Computed values

Cu8SiGe [P4/m, no. 83]; PET-OMAD-S (machine-learned potential); B0: 137 GPa
Ti2AlC MAX phase, Co_{Ti} defect, 1 in every 16 substituted; PET-OMat-S (machine-learned potential); substitution energy E_sub: 1.92 eV
MoVS3Se [Pmm2, no. 25], neutral Se_{S} defect (site 3 of 3), 24-atom supercell; rVV10; DOS near EF (about ±0.4 eV): 0.582 states/eV per atom
Ga4Al3N5P2 [Cm, no. 8], neutral V_{Ga} defect (site 2 of 4), 28-atom supercell; PBEsol (remark: doubtful: the moment doesn't fit the electron count, so bands are partly filled on this k-mesh); cell spin magnetic moment: 1.874 μB; maximum local spin moment: 0.404 μB
ZrNbAlC [P-6m2, no. 187], (11-20)-oriented surface, 7.9 Å slab; r2SCAN; average nearest-neighbor distance ⟨dNN⟩: 2.300 Å; film thickness t from the outermost nuclear positions: 6.662 Å; closest atom–atom distance: 2.057 Å
K2PbSnAs2 [P3m1], neutral K vacancy (3-fold site), 24-atom cell; LDA; computed max. energy gap near EF: 0.329 eV; computed E_gap (HOMO-LUMO): 0.000 eV
La3RhSe2 [I4/mmm], (110) surface, 12.1 Å film; optB88-vdW; DOS near EF (about ±0.2 eV): 0.621 states/eV per atom
In3Ga3As2Sb4 [Pmm2, no. 25]; r2SCAN; a-axis lattice constant: 4.378 Å; b-axis length: 4.385 Å; unit cell dimension c: 18.62 Å
Ca5Ga [P4/mmm, no. 123], (110)-oriented surface, 10.6 Å slab; r2SCAN; surface energy per unit area: 0.54 J m-2
AlPSiS, neutral Si vacancy in a sheet, 48-atom cell; HSE06 (remark: doubtful); E_vac − E_CBM: 5.55 eV
Zn3AsPO8 [P1, no. 1]; r2SCAN; formation energy from the elements: -1.85 eV/atom
TiNiCu2, (010)-oriented film, film thickness ~8 Å, plane indexed on the ordered lattice, Pt replacing the outermost Cu atoms; PBEsol; computed band gap: 0.00 eV
Ti6Ga2C [Fm-3m, no. 225]; HISS; computed band gap: 0.00 eV
Cs3H2F [Immm, no. 71], (001)-oriented surface, 13.0 Å slab; SCAN+rVV10 (remark: doubtful: it includes the strain energy of another functional's geometry); surface energy per unit area: 0.27 J m-2
AgZn2GaO4 [I-42m, no. 121], neutral Ga_{Ag} defect, 32-atom supercell, referenced to the pure elements; HSE06 (remark: doubtful: it includes the strain energy of another functional's geometry); defect formation enthalpy ΔHf: -0.14 eV
Ni5Zn2As [I4/mmm], (100) surface, 7.2 Å film; LDA (remark: doubtful); DOS near EF (about ±0.2 eV): 0.875 states/eV per atom
SrBi2O4 [C2/m, no. 12], Pd_{Bi} defect (site 2 of 2), 1 in every 8 substituted; SCAN; cell spin magnetic moment: 1 μB; maximum local spin moment: 0.450 μB
Ga3Al4P4As3 [R3m, no. 160], S_{P} defect (site 2 of 4), 1 in every 12 substituted; SevenNet-0 (machine-learned potential); substitution energy E_sub: -0.29 eV
fergusonite yttrium orthovanadate; HSE06; computed max. energy gap near EF: 4.346 eV; computed E_gap (HOMO-LUMO): 4.346 eV; vs measured: YVO4 (zircon, I41/amd): band gap 3.8 eV (single crystal, optical absorption and reflectance)
Ti4Mo2CoNi [I4/mmm, no. 139]; PBEsol; B0: 182 GPa
Sc2GeSb2Te7 [P-3m1], As substituting for Te (next to 3 Sc), 1 in 21; LDA (remark: doubtful: it includes the strain energy of another functional's geometry); substitution energy E_sub: 1.20 eV
Hf2TaSe6 [R-3, no. 148]; r2SCAN+D3(BJ); volume per atom: 23.9 Å³ per atom
Ag7Cu3 [P4mm]; EAM (force field); min. optical phonon freq. at Γ (imag. as negative): 38.99 cm-1
TiSn3NbS10 [P3m1, no. 156], neutral Ti_{Sn} defect (site 2 of 3), 45-atom supercell, referenced to the pure elements; HSE06+D3(BJ) (remark: doubtful: it includes the strain energy of another functional's geometry); defect formation enthalpy ΔHf: -2.20 eV